DFT results

Compound & Symmetry & Case & Theory & Remark & Result & experiment \\
\hline
tetragonal BaSrCa$_{2}$P$_{2}$O & I4mm, no. 107 & - & r2SCAN meta-GGA & without LO-TO splitting & highest phonon wavenumber at q = 0 (without LO–TO splitting) 382 cm⁻¹ & - \\
orthorhombic In$_{4}$GaBSb$_{6}$ & C222, no. 21 & - & HSE06 hybrid DFT & doubtful: it includes the strain energy of another functional's geometry & E$_{f}$ 0.0 eV/atom & - \\
cubic Sc$_{3}$ZrO & Pm$\bar{3}$m, no. 221 & - & HSE06 hybrid DFT & - & density of states N(E) averaged over approximately E$_{F}$ ± 0.2 eV 1.006 states/eV per atom & - \\
rhombohedral MgLu$_{2}$HfO$_{6}$ & R3, no. 146 & - & GGA-PBEsol & - & calculated minimum direct band gap 4.478 eV & - \\
trigonal CaMg$_{2}$N$_{2}$ & P$\bar{3}$m1, no. 164 & - & r2SCAN meta-GGA & - & mean atomic volume 13 A^3/atom & - \\
cubic LiScCuAl & F$\bar{4}$3m, no. 216 & - & HSE12s & - & Poisson's ratio (Voigt–Reuss–Hill average) 0.180; aggregate compressional wave velocity V$_{P}$ 6.536 km/s; speed of sound (shear waves, polycrystal) 4.085 km/s; Debye temperature from elastic constants 538.7 K & - \\
rhombohedral Cd$_{3}$ZnS$_{2}$Te$_{2}$ & R3m, no. 160 & - & M08-SO & - & calculated minimum direct band gap 2.393 eV & - \\
orthorhombic MgCdZn$_{4}$S$_{6}$ & Pmm2, no. 25 & - & DD-RSH-CAM & - & calculated band gap E$_{g}$ 3.8 eV & - \\
LaPdSb & F-43m & - & rSCAN & - & mean atomic volume 27 A^3/atom & - \\
monoclinic TaW$_{2}$ReP$_{4}$ & C2, no. 5 & - & HSE12s & - & density of states N(E) averaged over approximately E$_{F}$ ± 0.2 eV 0.332 states/eV per atom & - \\
RuAl2 & Fddd & +0.75% uniaxial strain along [010] & HSE06 hybrid DFT & - & lowest optical-branch frequency at the BZ center (negative for an imaginary mode) 135.0 cm⁻¹ & - \\
Mg3Al2O6 & R3m & - & DFT-LDA & - & calculated minimum direct band gap 3.726 eV & - \\
hexagonal Cu$_{3}$Sn & P6$_{3}$/mmc, no. 194 & biaxially strained by -1.5% in the (11$\bar{2}$0) plane & r²SCAN+rVV10 & - & mean atomic volume 14 A^3/atom & unstrained Cu3Sn (Cmcm): volume 14.29 Å³/atom (293 K, diffraction) \\
Ge13C & I-4m2 & - & GGA-PBEsol & - & bulk elastic modulus 74 GPa & - \\
hexagonal Mo$_{2}$Co$_{3}$Pt & P$\bar{6}$m2, no. 187 & - & r2SCAN meta-GGA & without LO-TO splitting & highest phonon wavenumber at q = 0 (without LO–TO splitting) 270 cm⁻¹ & - \\
cubic CuPtSb & F$\bar{4}$3m, no. 216 & - & GGA-PBEsol & doubtful: differences from other cells or methods may come from unequal k-meshes, smearings or other settings & electron-phonon mass enhancement parameter λ 1.756; electron mean free path (EMFP) at 300 K 2.384 nm & - \\
cubic Ag$_{7}$Al & Fm$\bar{3}$m, no. 225 & - & r2SCAN meta-GGA & - & electron-phonon resistivity at 300 K 5 μΩ cm & - \\
CsMgAuSe2 & P2/c & - & r2SCAN meta-GGA & - & lowest optical-branch frequency at the BZ center (negative for an imaginary mode) 32.75 cm⁻¹; average high-frequency dielectric constant 4.658; isotropically averaged refractive index n(λ → ∞) 2.158 & - \\
tetragonal Ti$_{5}$Fe & P4/mmm, no. 123 & - & GGA-PBEsol & - & density of states N(E) averaged over approximately E$_{F}$ ± 0.2 eV 1.204 states/eV per atom; Hill-averaged shear modulus G$_{H}$ 53.06 GPa; Young's modulus E in the Hill approximation 140.6 GPa; elastic stiffness c11 248.5 GPa; elastic stiffness c12 73.00 GPa; elastic stiffness c13 100.6 GPa & - \\
half-Heusler TaPtGa & - & ε = +2% along [110], all other strain components zero & r2SCAN meta-GGA & - & calculated minimum direct band gap 1.179 eV & - \\
tetragonal YHf$_{2}$TaO$_{8}$ & I$\bar{4}$m2, no. 119 & - & r2SCAN meta-GGA & doubtful & m$_{e}$* 1.39 m₀ & - \\
rhombohedral LuOH & R$\bar{3}$m, no. 166 & - & HSE06+BSE & - & refractive index at λ = 589 nm from the Bethe–Salpeter equation 2.306 & - \\
NiAs-type TiS & - & strained +3% in shear between [11$\bar{2}$0] and [1$\bar{1}$00] & GGA-PBEsol & - & density of states N(E) averaged over approximately E$_{F}$ ± 0.2 eV 0.538 states/eV per atom; average electron speed at the Fermi level 2.760 10⁵ m/s; strain energy 2.318 meV atom⁻¹; τ$_{shear}$ 1.963 GPa & - \\
tetragonal Sc$_{4}$HfTaCo$_{6}$ & I4/mmm, no. 139 & - & vdW-DF2 & - & net magnetization 0.3 μ_B/atom & - \\